DFT results

rock salt CNb (space group Fm-3m)
functional: DFT-r2SCAN
mean atomic volume: 11.3 A^3/atom
measured: volume = 11.16 Å³/atom (diffraction)

C3Nb2Ta (space group Immm), substitutional bismuth impurity at the tantalum site, biaxially strained by +2% in the (001) plane ({110} in cubic notation), substituted fraction 1/5
functional: DFT-r2SCAN
substitution energy: 7.47 eV

ordered LaMg0.75Zn0.25 (space group Im-3m), neutral lanthanum vacancy, relative to the pure elements, supercell of 32 atoms
functional: DFT-PBE
defect formation energy: 1.81 eV

ordered Ge0.5Si0.5O2 (space group Pmmm)
functional: PBE+D3
bulk modulus K: 233 GPa

MnP-type PW (space group Pnma)
functional: DFT-PBEsol
remark: doubtful: it includes the strain energy of another functional's geometry
formation energy: -0.45 eV atom⁻¹

SiSnTe (space group P4/nmm)
functional: r2SCAN+rVV10
density of states within about 0.4 eV of the Fermi energy: 0.374 states/eV per atom

Ta6SnPb (space group Pm-3), Ge substituting for Pb, 1 in 4
functional: PET-MAD-S 1.6 (machine-learned potential)
substitution energy: -1.63 eV

HfSe4Ta (space group P2/m)
functional: PBE+D3(BJ)
formation energy: -1.04 eV atom⁻¹

Fe2P-type GePt2, (10-10) face, 17.8 Å thick
functional: DFT-r2SCAN
WF: 5.11 eV

GaAlPSb (space group P3m1), (11-20) surface, 6.2 Å film
functional: DFT-HSE06
EA: 4.36 eV

B2 AgSc (space group Pm-3m)
functional: DFT-PBE
formation energy: -0.29 eV atom⁻¹
measured: formation enthalpy = -52.5 kJ/mol, or -0.272 eV/atom

LuN4Sc3 (space group R-3m)
functional: DFT-PBEsol
cell parameter a: 3.205 angstrom
c-axis lattice parameter: 31.37 angstrom

Ge6S4Se2Sn3Te3 (space group Cm)
functional: DFT-HSE06
calculated energy band gap: 0.66 eV

ordered Hg0.5Zn0.5S (space group P3m1)
functional: DFT-PBEsol
cell parameter a: 3.944 angstrom
c-axis lattice parameter: 6.571 angstrom

Si3Ge3N8 (space group R-3m)
functional: DFT-PBE
mean atomic volume: 9.3 A^3/atom

AgNi (space group P-6m2), (11-20) face, 6.8 Å thick
functional: DFT-PBE
remark: doubtful
spin polarization around the Fermi energy: -68.97 %

Ge2IrNiPd2 (space group P-4m2), (001) face, 12.7 Å thick
functional: optB88-vdW
WF: 4.80 eV

PtS-type OPt
functional: DFT-PBEsol
cell parameter a: 3.101 angstrom
c-axis lattice parameter: 5.266 angstrom
ρ_calc: 13.84 g/cm3
mean distance to the closest neighbouring atom: 2.034 angstrom
min. internuclear distance: 2.034 angstrom
measured: a = 3.046, c = 5.348 Å (tetragonal, PtS type), density = 14.1 g/cm³

ordered In0.25Ga0.75Te0.25Se0.75 (space group P3m1), substitutional bismuth impurity at the selenium site (site 2 of 3), with 8.33% bismuth
functional: PBE+D3(BJ)
cell parameter a: 3.901 angstrom
c-axis lattice parameter: 16.61 angstrom
average distance from the dopant site to its 3 nearest neighbors: 2.693 angstrom
lattice volume change on a per-atom basis: 1.352 %

Si5P6O25 (space group R-3), neutral Si vacancy (site 3 of 3), 36-atom cell
functional: DFT-PBE
calculated widest band gap in the vicinity of the Fermi level: 5.157 eV
calculated energy gap between occupied and unoccupied states: 0.000 eV

Cu5S4Te2Zn (space group P3m1), substitutional antimony impurity at the tellurium site (5-fold site), substitution level 1/6
functional: DFT-PBE
density of states within about 0.4 eV of the Fermi energy: 0.409 states/eV per atom

zinc-blende GaAs (space group F-43m), (110) surface, 12.1 Å film
functional: DFT-r2SCAN
calculated energy band gap: 1.22 eV
measured: bulk GaAs (zincblende, F-43m): band gap = 1.42 eV (297 K, earlier measurement quoted from literature)

AuBi2CuFe2 (space group P-4m2), (001) face, 7.6 Å thick
functional: DFT-PBEsol
density of states within about 0.2 eV of the Fermi energy: 1.084 states/eV per atom
spin polarization around the Fermi energy: -65.41 %
largest single-site spin moment (m_max): 2.812 μB

tetragonal F2Mg, (001) face, 7.6 Å thick
functional: rVV10
remark: doubtful: it includes the strain energy of another functional's geometry
γ_surf: 1.21 J/m2

Si (space group P-1), tin at a substitutional site (site 2 of 4), substitution level 1/32
functional: DFT-PBE
cell parameter a: 3.892 angstrom
cell length b: 6.404 angstrom
c-axis lattice parameter: 7.286 angstrom
average distance from the dopant site to its 4 nearest neighbors: 2.595 angstrom
lattice volume change on a per-atom basis: 1.944 %

SiO2 (space group I41/amd), (100) surface, 3.5 Å film
functional: non-SCC DFTB (tight binding)
γ_surf: 0.87 J/m2
measured: SiO2 (amorphous): mean surface energy = 0.259 J/m² (296 K, surface in air, HF solution calorimetry)

beta-N4Si3 (space group P63/m), (0001) face, 4.4 Å thick
functional: DFT-HSE06
valence band maximum below the vacuum level: 6.61 eV

LiInO2 (space group R-3m), (11-20) surface, 4.8 Å film
functional: PBE0@PBE
calculated energy band gap: 3.43 eV
measured: bulk LiInO2 (tetragonal, I41/amd): band gap = 4.0 eV (powder, UV-vis diffuse reflectance)

ThB6 (space group Pm-3m)
functional: DFT-r2SCAN
cell parameter a: 4.108 angstrom
measured: a = 4.111 Å (CaB6 type, hot-pressed)

As2Ga3In3P4 (space group Cm)
functional: DFT-PBEsol
average bond length from As to its 4 closest atoms: 2.535 angstrom
average bond length from P to its 4 closest atoms: 2.460 angstrom

Hf3Zr3C5N (space group P31m)
functional: PET-MAD-S 1.6 (machine-learned potential)
bulk modulus K: 210 GPa

NNbTa (space group P3m1), (11-20) face, 7.7 Å thick
functional: DFT-PBEsol
density of states within about 0.2 eV of the Fermi energy: 0.619 states/eV per atom